| Formula | Symmetry | System | experiment | Method | Calculated energy band gap [eV] |
|---|---|---|---|---|---|
| InAl₂Ir₃Ru₃Zr₃ | Imm2 | - | - | HSE06 | 0.4 |
| chalcopyrite zinc silicon nitride | - | -0.5% equibiaxial strain in (001) | - | HSE06 | 4.6 |
| IrGe | P213 | - | IrGe (B13, MnP type, Pnma): band gap = 0 eV (a metal, no gap) | HISS | 0.0 |
| InCuAg | I4mm | - | - | HSEsol | 0.0 |
| CrCdAlF6 | P312 | on the lattice of CrCdInF6 | - | HSE06 | 4.1 |
| Ba2OTe | P4/nmm | - | optical gap = 2.93 eV (for light polarised perpendicular to c, at an unstated temperature, by optical absorption, on a thin flake of a single crystal) | evGW@r2SCAN | 3.3 |
| Sn₃GeSi₆ | R3m | - | - | HSE06 | 0.4 |
| cubic spinel germanium nitride | - | under uniaxial strain of +1.5% in the [111] direction | - | LDA | 1.9 |
| RuWSi₂ | P6̄m2 | - | - | BEEF-vdW | 0.0 |
| RuLi₃ | P6₃/mmc | - | - | HSE03 | 0.0 |
| Ga₂Ba₂O₅ | C2/m | in the Ba₂In₂O₅ lattice | - | EV93 | 2.0 |
| ZnBiAsSe | R3m | - | - | HSE06 | 0.6 |
| K2CdSnS4 | I-42m | - | K2CdSnS4 (monoclinic): band gap = 2.2 eV | DSH | 4.1 |
| Zn₂HgCdS₄ | R3m | under uniaxial strain of -4.5% in the [112̄0] direction | - | r2SCAN+D3(BJ) | 0.9 |
| Mg₄RbSb₃ | P4/mmm | pressure: 8 GPa | - | MS2 | 0.2 |
| tetragonal SrHfO3 | I4/mcm | - | SrHfO3 (cubic perovskite, Pm-3m): band gap = 6.1 eV | evGW0@r2SCAN | 6.4 |